With r²SCAN, we obtain for Al substituting for Ge (6-fold site) in BaGe7P12 (R-3) (1 in 14) a calculated largest eigenvalue gap in the neighborhood of the Fermi level of 1.343 eV and a calculated gap between the highest occupied and lowest unoccupied levels of 0.000 eV. Measurements on undoped BaGe7P12 (R-3) find a band gap of 1.6 eV (powder, diffuse reflectance).
With HSEsol, we obtain for Sr substituting for K in RbKZnGe (Amm2) (1 in 8) a calculated largest eigenvalue gap in the neighborhood of the Fermi level of 0.319 eV, a total magnetic moment per cell of 1 μ_B and a largest single-site spin moment (m_max) of 0.047 μ_B.
Calculations on Pb on the In site in CrVO4-type InO4P (1 in 8) with PBE0 yield a calculated largest eigenvalue gap in the neighborhood of the Fermi level of 2.212 eV, a calculated gap between the highest occupied and lowest unoccupied levels of 1.710 eV, a total magnetic moment per cell of 1 μ_B and a largest single-site spin moment (m_max) of 0.340 μ_B. Experimentally, undoped InO4P (orthorhombic, Cmcm) has a band gap of 4.5 eV.
With GGA-PBEsol, we obtain for the silver mercury selenide Ag2HgSe2 (No. 2) a calculated largest eigenvalue gap in the neighborhood of the Fermi level of 0.203 eV and a calculated gap between the highest occupied and lowest unoccupied levels of 0.203 eV.
Calculations on neutral Se on the In site in a sheet of indium selenide InSe2 (24-atom cell) with MS0 yield a calculated largest eigenvalue gap in the neighborhood of the Fermi level of 0.528 eV and a calculated gap between the highest occupied and lowest unoccupied levels of 0.000 eV.
Calculations on As substituting for Te (site 2 of 3) in a sheet of Mo2STe3 (1 in 18) with HSE yield a calculated largest eigenvalue gap in the neighborhood of the Fermi level of 1.280 eV and a calculated gap between the highest occupied and lowest unoccupied levels of 0.000 eV.
Calculations on a 2D form of zirconium tin sulfide ZrSnS4 with HSE yield a calculated largest eigenvalue gap in the neighborhood of the Fermi level of 2.195 eV and a calculated gap between the highest occupied and lowest unoccupied levels of 2.195 eV.
With HSE, we obtain for Mn substituting for W in scheelite SrWO4 (I41/a) (1 in 8) a calculated largest eigenvalue gap in the neighborhood of the Fermi level of 2.225 eV, a calculated gap between the highest occupied and lowest unoccupied levels of 2.225 eV, a total magnetic moment per cell of 1 μ_B and a largest single-site spin moment (m_max) of 0.868 μ_B.
Calculations on Sc on the Ga site in B1 GaN (1 in 16) with HSE yield a calculated largest eigenvalue gap in the neighborhood of the Fermi level of 1.816 eV and a calculated gap between the highest occupied and lowest unoccupied levels of 1.816 eV. Experimentally, undoped GaN (P63mc) has a band gap of 3.4 eV (bulk).
Calculations on K2PbSn2Se4 (C2/m) with BLYP+D3 yield a calculated largest eigenvalue gap in the neighborhood of the Fermi level of 0.834 eV and a calculated gap between the highest occupied and lowest unoccupied levels of 0.834 eV.
With GGA-PBEsol, we obtain for the potassium lithium cadmium oxide KLiCd3O4 (No. 8) a calculated largest eigenvalue gap in the neighborhood of the Fermi level of 0.723 eV and a calculated gap between the highest occupied and lowest unoccupied levels of 0.723 eV.
With GW (G₀W₀@r²SCAN), we obtain for ordered ZnSnP1.5Sb0.5 (No. 5) a calculated largest eigenvalue gap in the neighborhood of the Fermi level of 0.875 eV and a calculated gap between the highest occupied and lowest unoccupied levels of 0.875 eV.
Calculations on Ta on the Mo site in scheelite-type MoO4Sr (No. 88) (1 in 4) with DD-r²SCANH (remark: doubtful: the cell may not be fully relaxed) yield a calculated largest eigenvalue gap in the neighborhood of the Fermi level of 4.306 eV, a calculated gap between the highest occupied and lowest unoccupied levels of 1.462 eV and a largest single-site spin moment (m_max) of 0.429 μ_B.
Calculations on Ag3NbSe2Te2 (No. 35) with HISS yield a calculated largest eigenvalue gap in the neighborhood of the Fermi level of 1.938 eV and a calculated gap between the highest occupied and lowest unoccupied levels of 1.938 eV.
Calculations on a neutral Se interstitial in LiHSe (Cc) (72-atom cell) with HSE yield a calculated largest eigenvalue gap in the neighborhood of the Fermi level of 3.510 eV and a calculated gap between the highest occupied and lowest unoccupied levels of 3.510 eV.
With TASK, we obtain for Se on the O site in delafossite CuLaO2 (1 in 16) a calculated largest eigenvalue gap in the neighborhood of the Fermi level of 2.913 eV and a calculated gap between the highest occupied and lowest unoccupied levels of 2.913 eV.
Calculations on Be on the Cu site in delafossite CuGaO2 (No. 166) (25% Be) with vdW-DF3-opt1 yield a calculated largest eigenvalue gap in the neighborhood of the Fermi level of 0.795 eV and a calculated gap between the highest occupied and lowest unoccupied levels of 0.000 eV. Experiment gives undoped CuGaO2 (R-3m) a band gap of 2.55 eV (powder, optical absorption).
With HSE, we obtain for Mg2Cd2S3Se (Cmmm) a calculated largest eigenvalue gap in the neighborhood of the Fermi level of 0.961 eV and a calculated gap between the highest occupied and lowest unoccupied levels of 0.961 eV.
Calculations on Ge substituting for Mg in akimotoite (MgSiO3) (R-3) (1 in 8) with DSH yield a calculated largest eigenvalue gap in the neighborhood of the Fermi level of 6.697 eV and a calculated gap between the highest occupied and lowest unoccupied levels of 6.697 eV. In experiments on undoped MgSiO3 (enstatite, Pbca), the band gap is 8.8 eV (300 K, normal-incidence specular reflectance).
Calculations on B substituting for C in HgCoC4N4Se4 (I-4) (25% B) with GGA-PBEsol yield a calculated largest eigenvalue gap in the neighborhood of the Fermi level of 0.855 eV and a calculated gap between the highest occupied and lowest unoccupied levels of 0.000 eV.
With HSE, we obtain for Mn substituting for Ag in Na2AgSbCl6 (R3) (1 in 4) a calculated largest eigenvalue gap in the neighborhood of the Fermi level of 2.643 eV, a calculated gap between the highest occupied and lowest unoccupied levels of 0.000 eV, a total magnetic moment per cell of 4 μ_B and a largest single-site spin moment (m_max) of 4.563 μ_B.
With r²SCAN, we obtain for Sn on the vanadium site in manganese bismuth vanadium oxide MnBiVO5 (No. 2) (1 in 4) a calculated largest eigenvalue gap in the neighborhood of the Fermi level of 0.755 eV and a calculated gap between the highest occupied and lowest unoccupied levels of 0.755 eV. Experiment gives undoped MnBiVO5 (P-1) a band gap of 1.8 eV (powder, diffuse reflectance).
With HSE, we obtain for BN4PSi (No. 146) a calculated largest eigenvalue gap in the neighborhood of the Fermi level of 5.649 eV and a calculated gap between the highest occupied and lowest unoccupied levels of 5.649 eV.
Calculations on Br4STl6 (No. 128) with HISS yield a calculated largest eigenvalue gap in the neighborhood of the Fermi level of 2.472 eV and a calculated gap between the highest occupied and lowest unoccupied levels of 2.472 eV.